First-principles data

We ran HSE on ThPtSn (space group F-43m) and found that its theoretical band gap is 1.06 eV.

We ran HSE on RbCuH2 (space group Fd-3m, cubic) and found that its theoretical band gap is 3.63 eV.

We ran GGA-PBE on antifluorite Na2S (space group Fm-3m, cubic) and found that its theoretical band gap is 2.45 eV.

We ran GGA-PBE on TiVMoMn (space group F-43m, cubic) and found that its theoretical band gap is 0.00 eV.

We ran r²SCAN on BaHg2Sn2 (space group P63/mmc, hexagonal) and found that its theoretical band gap is 0.00 eV.

We ran HSE on Ra2ZnWO6 (space group P63mc, hexagonal) and found that its theoretical band gap is 4.71 eV.

When CsPb2F6 (space group Fm-3m) is calculated with r²SCAN, the theoretical band gap is 0.00 eV.

We ran DD-r2SCANH on rock-salt NaF (space group Fm-3m, cubic) and found that its theoretical band gap is 13.00 eV. Measurements on NaF (Fm-3m) find a band gap of 11.5 eV.

When Li2CuO2 (space group Immm, orthorhombic) is calculated with HSE, the theoretical band gap is 3.48 eV.

We ran r²SCAN on Cr5Se7Cl (space group R3m, rhombohedral) and found that its theoretical band gap is 0.00 eV.

We ran HSE on K2MgNbF6 (space group Fm-3m, cubic) and found that its theoretical band gap is 2.37 eV.

When ScAlN2 (space group P3m1) is calculated with HSE, the theoretical band gap is 4.12 eV.

We ran HSE on TlAlF4 (space group Cmc21) and found that its theoretical band gap is 4.88 eV.

When CaIr4CdB4 (space group F222, orthorhombic) is calculated with r²SCAN, the theoretical band gap is 0.00 eV.

When NaNiTiF7 (space group Imma) is calculated with r²SCAN, the theoretical band gap is 2.30 eV.

When cubic Rb2SnBr6 is calculated with vdW-DF3-opt2, the theoretical band gap is 0.90 eV.

We ran r2SCAN+rVV10 on KNaY2Se4 (space group R-3m, rhombohedral) and found that its theoretical band gap is 2.25 eV.

When NiAuGe2 (space group P-3m1, trigonal) is calculated with r²SCAN, the theoretical band gap is 0.00 eV.

We ran GW (G₀W₀@r2SCAN) on TlAuF4 (space group P4/mbm, tetragonal) (start: r²SCAN) and found that its theoretical band gap is 4.16 eV.

When Ca3Y4Te5Br8 (space group C2/m) is calculated with HSE, the theoretical band gap is 1.61 eV.

When TlYBr4 (space group P2/c, monoclinic) is calculated with an optimally tuned hybrid with spin-orbit coupling, the theoretical band gap is 5.43 eV.

We ran HSE on Ag5Sn2Cl9 (space group I4/mmm, tetragonal) and found that its theoretical band gap is 1.87 eV.

We ran r²SCAN on Fe3Ir3Ga2 (space group P4/mmm) and found that its theoretical band gap is 0.00 eV.

We ran evGW0 on Sc2(SO3)(SO4)2 (space group P-1, triclinic) and found that its theoretical band gap is 8.02 eV.

We ran r2SCAN+rVV10 on Na2ZnIn2S5 (space group C2/m, monoclinic) and found that its theoretical band gap is 1.05 eV.

When Ag2BiNbO6 (space group R3) is calculated with r²SCAN, the theoretical band gap is 0.22 eV.

We ran HSEsol on KInS2 (space group I4/mcm, tetragonal) and found that its theoretical band gap is 3.24 eV.

We ran r2SCAN+rVV10 on SnGeO2 (space group Pmma) and found that its theoretical band gap is 0.40 eV.

We ran r²SCAN on CaAg2 (space group Imma, orthorhombic) and found that its theoretical band gap is 0.00 eV.

When UMoB4 (space group Cmmm, orthorhombic) is calculated with GGA-PBEsol, the theoretical band gap is 0.00 eV.

We ran HSE on NaMgP (space group Pnma, orthorhombic) and found that its theoretical band gap is 2.53 eV.

When Cs2CdSn (space group Cmcm, orthorhombic) is calculated with HSE, the theoretical band gap is 0.63 eV.